r²SCAN run on tetragonal copper aluminum disulfide (CuAlS2) in P-4m2 finished: net magnetic moment μ = 0.00 μ_B/atom
r²SCAN run on Sc2O in P42/mnm finished: crystal density = 3.82 g/cm3, energy above the lowest-energy combination of other phases = 58 meV atom⁻¹, energy of cohesion = 5.72 eV per atom, N(E_F) = 0.71 per eV per atom
r²SCAN run on rhombohedral In16 O56 Sn15 Te1 in R-3m finished: volume = 12.3 Å³/atom
the study of doping limits (r2SCAN+rVV10, against HSE06's band edges) run on rhombohedral O12 P8 W1 in R-3m finished: VBM-referenced Fermi energy at the hole-doping limit = -0.03 eV, n-type doping limit (E_CBM − E_F) = 0.63 eV
HSE run on monoclinic Ba2 F1 N1 O3 P1 Rb1 in P2_1/c finished: theoretical bandgap = 4.82 eV
r²SCAN run on hexagonal Co3 Pd1 in P6_3/mmc finished: net magnetic moment μ = 1.50 μ_B/atom
r²SCAN run on Co5Rh6Ge in P-3m1 finished: theoretical bandgap = 0.00 eV
r2SCAN+rVV10 run on tetragonal Cs1 N4 Ta1 W1 in I-4 finished: net magnetic moment μ = 0.00 μ_B/atom
r²SCAN run on Lu2Si2O7 in Fd-3m finished: volume = 9.8 Å³/atom [expt.: Lu2Si2O7 (C2/m): volume = 12.51 Å³/atom (293 K, diffraction)]
the study of doping limits (r2SCAN, against HSE06's band edges) run on rhombohedral O3 Sc1 Tl1 in R3c finished: VBM-referenced Fermi energy at the hole-doping limit = 0.96 eV, n-type doping limit (E_CBM − E_F) = -0.51 eV
r2SCANh run on triclinic In1 O24 Sn7 Sr8 in P-1 finished: net magnetic moment μ = 0.00 μ_B/atom
r²SCAN run on monoclinic Co1 N6 W3 in Cm finished: G = 128 GPa, elastic modulus = 320 GPa
r2SCAN+rVV10 run on orthorhombic Mg1 S3 Tl1 Y1 in Cmcm finished: B_0 = 34 GPa
r2SCAN+rVV10 run on orthorhombic magnesium silicon phosphide (MgSiP2) in Pna2_1 finished: net magnetic moment μ = 0.00 μ_B/atom
r²SCAN run on tetragonal Fe1 Ru2 Ta4 in I4/mmm finished: E_form = -0.14 eV per atom
r²SCAN run on monoclinic Co2 Ga4 O9 in C2/m finished: crystal density = 6.01 g/cm3, energy above the lowest-energy combination of other phases = 40 meV atom⁻¹, energy of cohesion = 4.88 eV per atom